First-principles data

CaSn2Te3 [P-3m1, #164] (+2% (0001) biaxial strain) was studied in r2SCAN, where its effective mass of electrons equals 0.19 m_e.

Within HISS, AuMoPt [Cmmm, #65] is found to have an electronic DOS in a window of about ±0.2 eV centered on the Fermi energy of 0.508 states/eV per atom, a VRH shear modulus G of 90.40 GPa, a polycrystalline Young's modulus (Hill) of 240.8 GPa, a Voigt-Reuss-Hill Poisson ratio ν_VRH of 0.332, a polycrystalline longitudinal elastic wave velocity vl of 4.559 km s⁻¹ and a speed of sound (shear waves, polycrystal) of 2.288 km s⁻¹.

Within HSE06, MnNbZn6 [P4/mmm, #123] is found to have a computed E_gap of 0.00 eV.

Within r2SCAN, CrMo4Si3 [I4/mcm, #140] is found to have an electronic DOS in a window of about ±0.4 eV centered on the Fermi energy of 0.655 states/eV per atom.

Within PBEsol, BaMg2O7Si2 [C2/c, #15] (uniaxial [100] strain of -2%) (remark: without LO-TO splitting) is found to have a highest Γ-point phonon frequency of 1015 1/cm.

ZnBe2S3 [Cc] was studied in LDA, where its effective mass of electrons equals 0.34 m_e.

Within PBEsol, Cl6KNaTh [Cm, #8] is found to have an E_form of -2.06 eV/atom.

AlCuNi2 [P2/m, #10] was studied in r2SCAN, where its E_form equals -0.25 eV/atom. Experimentally, AlCuNi2 (alloy, Pm-3m) has a formation enthalpy of -155.6 kJ/mol (high-temperature direct reaction calorimetry).

NiPdSn2 [P4mm, #99] was studied in HSE06, where its computed E_gap equals 0.00 eV.

Within PBEsol, CuMnPt12Ta2 [I4/mmm, #139] (+1% (001) biaxial strain) is found to have a volume of 15.0 Å3/atom.

ordered GeTe0.5S1.5 [C2, #5] (uniaxial [010] strain of -1%) was studied in revTPSS (remark: doubtful), where its mh* (harmonic average over directions) equals 0.680 m_e.

S2TlYb [P63/mmc, #194] was studied in DD-PBE0 (remark: 4f levels left out), where its computed lowest direct bandgap equals 3.072 eV.

GaSiZr4 [I422, #97] was studied in r2SCAN, where its electronic DOS in a window of about ±0.2 eV centered on the Fermi energy equals 0.703 states/eV per atom.

Within HSE06, NaLi2Rh3S6 [R-3] (+0.8% uniaxial strain along [0001]) is found to have a volume of 16.5 Å3/atom.

SnGeSi4 [Cm] was studied in r2SCAN, where its cell length a equals 13.24 Å, its cell parameter along the b axis equals 3.996 Å, its cell parameter along the c axis equals 5.669 Å, its crystallographic density Dx equals 3.718 g/cm3, its average nearest-neighbor distance ⟨dNN⟩ equals 2.394 Å and its lattice angle β of the conventional cell equals 115.2 degrees.

Within MACE-MPA-0 (machine-learned potential), ordered Sn0.5Si6.5Pb [P-42m, #111] is found to have a minimum optical phonon frequency ω_min at the Γ point (imaginary modes negative) of 51.87 1/cm.

Co2CuIn2 [R3m, #160] was studied in PBEsol, where its volume equals 15.0 Å3/atom.

SeSn3Te4Zn2 [R3m, #160] was studied in HSE06, where its electronic DOS in a window of about ±0.2 eV centered on the Fermi energy equals 0.091 states/eV per atom.

Within PBEsol, CrH3Li3O3 [R3, #146] (at the lattice parameters of Li3MoO3H3) is found to have an elastic stiffness c33 of 25.50 GPa, an elastic stiffness c44 of 9.18 GPa, a Voigt-Reuss-Hill Poisson ratio ν_VRH of 0.208, a polycrystalline longitudinal elastic wave velocity vl of 4.778 km s⁻¹, a speed of sound (shear waves, polycrystal) of 2.902 km s⁻¹ and a θD from elastic constants of 446.2 K.

Within PBEsol, copper dialuminide (CuAl2) [I4/mmm, #139] is found to have a bulk modulus B0 of 105 GPa. Measurements on CuAl2 (I4/mcm) find a bulk modulus of 117 GPa (powder, equation of state fit).

Within PBEsol, Co5Ga [Cmmm, #65] (non-spin-polarized) is found to have a computed E_gap of 0.00 eV.

Within r2SCAN0, BaCuO4P [I-4, #82] is found to have a computed lowest direct bandgap of 4.155 eV.

Within r2SCAN, AgCrTa2 [P4/mmm, #123] is found to have an electronic DOS in a window of about ±0.2 eV centered on the Fermi energy of 0.806 states/eV per atom, an average vF of 3.062 10⁵ m/s, a VRH shear modulus G of 43.60 GPa, a polycrystalline Young's modulus (Hill) of 121.4 GPa, an elastic stiffness c11 of 296.3 GPa and an elastic stiffness c12 of 130.1 GPa.

Within PET-OMat-S (machine-learned potential), Hg4Se2SnTe3 [R-3m, #166] is found to have a minimum optical phonon frequency ω_min at the Γ point (imaginary modes negative) of -55.22 1/cm.

BaMn3O4 [Cmmm, #65] was studied in r2SCAN, where its electronic DOS in a window of about ±0.2 eV centered on the Fermi energy equals 0.316 states/eV per atom, its spin polarization P close to the Fermi level equals -25.91 % and its largest local spin magnetic moment μ_spin equals 3.923 μ_B.

BaMn2NP [Cmcm] was studied in PBEsol (remark: not the ground state), where its E_form equals -0.55 eV/atom.

Within PBEsol, CoFeMnNi [I-4m2, #119] (at 6 GPa) is found to have an orbital magnetic moment of the most magnetic element of 0.042 μ_B.

Within HSE12s, Hf2SnS4Te2 [P3m1] (-2.4% biaxial strain in the (0001) plane) is found to have a computed E_gap of 0.00 eV.

CrRuTa2 [Fm-3m, #225] was studied in PBEsol, where its electronic DOS in a window of about ±0.2 eV centered on the Fermi energy equals 0.303 states/eV per atom and its average vF equals 4.714 10⁵ m/s.

Within DD-RSH-CAM, O6S2Sn [P-3m1, #164] is found to have a lowest photon energy hν with α ≥ 10 μm⁻¹ of 6.301 eV, a reflectance at 589 nm of 6.261 %, a n(589 nm) of 1.667, an Im(ñ) at 589 nm of 0.000, a n(193 nm) of 2.290 and an Im(ñ) at 193 nm of 0.375.

CuNi2Se4 [C2/m] (on the lattice of CuFe2Se4) was studied in r2SCAN+rVV10, where its electronic DOS in a window of about ±0.2 eV centered on the Fermi energy equals 0.596 states/eV per atom.

PbW3 [Pm-3n, #223] (+1.5% (111) biaxial strain, out-of-plane dimension fixed) was studied in LDA, where its electronic DOS in a window of about ±0.2 eV centered on the Fermi energy equals 0.570 states/eV per atom, its E(ε) − E(0) equals 12.55 meV/atom and its average of the two in-plane principal stresses (tension taken as positive) equals 7.746 GPa.